DFT results

orthorhombic ordered Ba0.5Ca0.5HfO3 (Pmm2) (on the lattice of BaCaTi2O6) was studied in DFT (PBEsol), where its calculated smallest direct gap equals 3.848 eV.

Within SCAN, WC (P63mc) is found to have a density of states at the Fermi level of 0.374 states/eV per atom.

rhombohedral ordered Sn0.125Si0.875 (R3) (-3% biaxial strain in the (11-20) plane) was studied in DFT (PBEsol), where its lattice constant c equals 5.528 Å, its density equals 3.562 g/cm³, its mean distance to the nearest neighbour equals 2.357 Å, its shortest distance from Si to its first shell of neighbours equals 2.306 Å, its longest distance from Si to its first shell of neighbours equals 2.573 Å and its strain normal to the (11-20) plane equals 1.767 %.

Within HSE03, TiO2 (P6222) is found to have a calculated smallest direct gap of 4.898 eV. In experiments on TiO2 (anatase, I41/amd), the smallest direct gap is 3.5 eV.

h-boron nitride (-2.4% biaxial strain in the (0001) plane) was studied in vdW-DF-cx (remark: doubtful), where its hole mass (harmonic mean over directions) equals 0.867 m_e.

orthorhombic Ge2N2O (Cmc2_1) (-1% uniaxial strain along [001]) was studied in DFT (PBEsol), where its volume equals 14 Å³/atom. In the lab, unstrained Ge2N2O (Cmc21) shows a volume of 13.68 Å³/atom (diffraction).

tetragonal Nb2Se5 (I4/mmm) (at 4 GPa) was studied in AM05, where its volume equals 35 Å³/atom.

Within PBE+U, BiMnNi2O6 (R3) is found to have a volume of 11 Å³/atom.